crystal, symmetry, case, functional, remark, result, measured
Br1 Cd4 Cs1 S4, P3m1, -, DFT-HSE06, -, theoretical band gap 2.37 eV, -
Ac1 Ba1 Hf1 O6 Sc1, P-1, -, DFT-r2SCAN, -, ΔEf -3.73 eV atom⁻¹, -
Au1 Cs2 Sn1, I-42m, -, DFT-PBE, -, magnetization M 0.00 Bohr magnetons per atom, -
FeOCl·H2O, P2_1, -, DFT-PBE, -, ΔEf -1.03 eV atom⁻¹, -
PbMnTeO6, P312, -, DFT-PBE, -, ΔEf -1.32 eV atom⁻¹, -
TiP-type HfAs, -, -, DFT-r2SCAN, -, ΔEf -1.15 eV atom⁻¹, -
Au6 Bi1 Cs2 Na1, Fm-3m, -, DFT-r2SCAN, -, atomic volume 33.3 A^3/atom, -
K3 Ni1 O5 Si1, C2/m, -, DFT-r2SCAN, the magnetic order is undecided, magnetization M 0.10 Bohr magnetons per atom, -
NaV2Br6, Fdd2, transition: Curie, "r2SCAN+U fit to orders, mean field", -, mean-field Curie temperature from energy mapping 118 K, -
CaPb3Se4, Pm-3m, compare: mixture, PBEsol against the same mixture, -, PBEsol energy relative to the mixture of competing phases 9 meV atom⁻¹, -
Cl4 Mn1 Rb2, I4/mmm, -, r2SCAN+U+rVV10, -, atomic volume 28.8 A^3/atom, volume = 29.40 Å³/atom (diffraction)
Al1 Cu4 Ti1, F-43m, -, DFT-r2SCAN, -, atomic volume 13.0 A^3/atom, -